formula, symmetry, case, method, remark, result, measured
InYN2, P3m1, -, MACE-MPA-0 (machine-learned potential), -, volume per atom 14.0 A^3/atom, -
SnGe2SiO8, Cmm2, -, DFT (PBEsol), -, volume per atom 9.7 A^3/atom, -
ReMoW2S8, P-6m2, at 1.5 GPa, r2SCAN+D3(BJ), -, DOS within ~0.4 eV of EF 0.277 states/eV per atom, -
BiP, R3m, -, DFT (PBEsol), -, volume per atom 24.8 A^3/atom, -
In3GaSbBi3, Pmm2, +0.5% uniaxial strain along [100], DFT (PBEsol), -, lattice parameter along the a axis 4.840 Å; lattice constant b 4.816 Å; c 9.562 Å; density ρ 8.664 g cm⁻³; mean distance to the closest neighbouring atom 3.055 Å; distance from bismuth to the closest atom in its first coordination shell 3.054 Å, -
AlSc3O6, Pm, -, DFT (PBEsol), -, theoretical minimum direct band gap 2.582 eV, -
Sc2GeSiO7, Cm, on the lattice of Y2GeSiO7, DFT (PBEsol), -, static dielectric constant ε0 19.6, -
LiNaTe2, P63/mmc, at 1.5 GPa, DFT (PBEsol), -, softest optical mode frequency at q = 0 (negative if unstable) -32.74 cm^-1, -
Zr3GeO8, P2/m, -, DFT (PBE), -, volume per atom 12.3 A^3/atom, Zr3GeO8 (I-42m): volume = 10.91 Å³/atom (diffraction)
KBr (potassium bromide), Pm-3m, at 2 GPa, DFT (PBEsol), without LO-TO splitting, ω_max(Γ) 115 cm^-1, "KBr (Fm-3m): highest zone-centre phonon = 115 cm⁻¹ (film, far-infrared transmission)"
Pt4MoW6Nb, Pm, +1% biaxial strain in the (010) plane, SevenNet-l3i5 (machine-learned potential), -, ΔE vs. the undeformed cell 3.461 meV/atom; mean in-plane stress (negative in compression) 3.354 GPa, -
CdPtLa2Ge2, P-6m2, -, PET-OMAD-S (machine-learned potential), -, softest optical mode frequency at q = 0 (negative if unstable) -39.55 cm^-1, -
Sc3Al2GaN6, Pmm2, -, DFT (PBEsol), -, average electron effective mass 0.35 m_e, -
GaSe, -, sheet, rSCAN, -, E_vac − E_VBM 6.13 eV, -
GaInN2, P3m1, -, DFT (PBEsol), -, lattice parameter along the a axis 3.354 Å; c 5.500 Å; density ρ 6.586 g cm⁻³; mean distance to the closest neighbouring atom 1.993 Å, -
wurtzite cuprous chloride, -, +1.5% biaxial strain in the (0001) plane, DFT-LDA, without LO-TO splitting, ω_max(Γ) 282 cm^-1, "unstrained CuCl (F-43m): highest zone-centre phonon = 173 cm⁻¹ (single crystal, 80 K, Raman)"
InAlGa2Y2N6, P1, +1.6% biaxial strain in the (001) plane, PET-MAD-S 1.6+D3(BJ) (machine-learned potential), -, ΔE vs. the undeformed cell 6.017 meV/atom; mean in-plane stress (negative in compression) 4.324 GPa, -
K3SbTe4, R3m, on the lattice of K3SbSe4, DFT (PBE), doubtful: the gap is so narrow that the bands may be crossed or inverted, theoretical band gap 0.03 eV, -
ZnCuLi6, P-6m2, -, r2SCAN+D3(BJ), doubtful: it includes the strain energy of another functional's geometry, heat of formation -0.01 eV atom⁻¹, -
AlGa2SbAs2, Pm, -, MACE-MPA-0 (machine-learned potential), -, θD from elastic constants 276.5 K, -
Mg2HgSeTe2, P3m1, +2.4% biaxial strain in the (0001) plane, DFT (PBEsol), -, ΔE vs. the undeformed cell 7.938 meV/atom; mean in-plane stress (negative in compression) 1.678 GPa, -
HgCdS2, P3m1, -, SevenNet-0 (machine-learned potential), -, bulk modulus 50 GPa, -
In3Ca2As3, P4mm, -0.5% uniaxial strain along [110], DFT (PBEsol), -, DOS within ~0.2 eV of EF 0.282 states/eV per atom; ΔE vs. the undeformed cell 0.101 meV/atom; applied uniaxial stress (σ > 0 for tension) -0.327 GPa, -
AlZr2Ti, R-3m, -0.8% uniaxial strain along [11-20], DFT (PBE), -, total magnetic moment per atom 0.00 μ_B/atom, -